Simulation summary

Cs2SiCl5I in I4mm
functional: r²SCAN
ρ_calc: 3.361 g/cc
average nearest-neighbor distance: 2.613 Å
unit-cell edge length a: 7.647 Å
unit-cell edge length c: 10.11 Å
average Si-site bond length (5 nearest neighbors): 2.224 Å

rock-salt thallium monobromide in Fm-3m
functional: r²SCAN
ρ_calc: 6.322 g/cc
average nearest-neighbor distance: 3.342 Å
unit-cell edge length a: 6.684 Å
average Br-site bond length (6 nearest neighbors): 3.342 Å
experiment: TlBr (CsCl type, Pm-3m): density = 7.453 g/cm³ (powder, 301 K, X-ray diffraction); TlBr (Fm-3m): a = 6.56 Å (film)

RbKBaSrCl6 in R3
functional: r²SCAN
ρ_calc: 2.590 g/cc
average nearest-neighbor distance: 2.974 Å
unit-cell edge length a: 7.906 Å
unit-cell edge length c: 19.98 Å
average Cl-site bond length (4 nearest neighbors): 3.120 Å

ZrV2S3Se3 in P3m1
functional: r2SCAN+D3(BJ)
ρ_calc: 4.776 g/cc
average nearest-neighbor distance: 2.492 Å
unit-cell edge length a: 3.483 Å
unit-cell edge length c: 17.41 Å
average V-site bond length (6 nearest neighbors): 2.434 Å

MoNbW2C2 in Pm
functional: r²SCAN
ρ_calc: 12.52 g/cc
average nearest-neighbor distance: 2.127 Å
unit-cell edge length a: 4.703 Å
unit cell dimension b: 3.073 Å
unit-cell edge length c: 5.327 Å
angle β between the conventional lattice vectors a and c: 90.16 deg

CaZn4S5 in I-4m2
functional: r²SCAN
ρ_calc: 3.569 g/cc
average nearest-neighbor distance: 2.381 Å
unit-cell edge length a: 3.901 Å
unit-cell edge length c: 28.25 Å
average S-site bond length (4 nearest neighbors): 2.413 Å

HgIn2PbBr4 in C2/m
functional: r²SCAN
ρ_calc: 5.936 g/cc
average nearest-neighbor distance: 3.089 Å
unit-cell edge length a: 13.58 Å
unit cell dimension b: 4.515 Å
unit-cell edge length c: 9.503 Å
angle β between the conventional lattice vectors a and c: 113.2 deg

Ca3Zn3BiAs2H3 in R3
functional: r²SCAN
ρ_calc: 5.147 g/cc
average nearest-neighbor distance: 2.073 Å
unit-cell edge length a: 7.274 Å
unit-cell edge length c: 14.32 Å
average As-site bond length (3 nearest neighbors): 2.454 Å

LaInSe2 in R3m
functional: HSE
ρ_calc: 5.272 g/cc
average nearest-neighbor distance: 3.069 Å
unit-cell edge length a: 4.384 Å
unit-cell edge length c: 23.37 Å
average La-site bond length (6 nearest neighbors): 3.022 Å

gallium(III) antimonide in R-3m
functional: r²SCAN
ρ_calc: 5.465 g/cc
average nearest-neighbor distance: 2.566 Å
unit-cell edge length a: 4.344 Å
unit-cell edge length c: 21.36 Å
d_min(Ga–any atom): 2.463 Å
experiment: GaSb (F-43m): density = 5.61 g/cm³ (300 K)

SrTiF5 in C2/c, at 4.5 GPa
functional: r²SCAN
ρ_calc: 4.196 g/cc
average nearest-neighbor distance: 2.006 Å
distance from strontium to the closest atom in its first coordination shell: 2.400 Å
distance from strontium to the furthest atom in its first coordination sphere: 2.576 Å
change in cell volume: -21.12 %

dolomite-type BaB2TiO6
functional: r²SCAN
ρ_calc: 4.178 g/cc
average nearest-neighbor distance: 1.570 Å
unit-cell edge length a: 5.039 Å
average Ti-site bond length (6 nearest neighbors): 1.951 Å
experiment: a = 5.026, c = 16.397 Å (single crystal, single-crystal X-ray diffraction)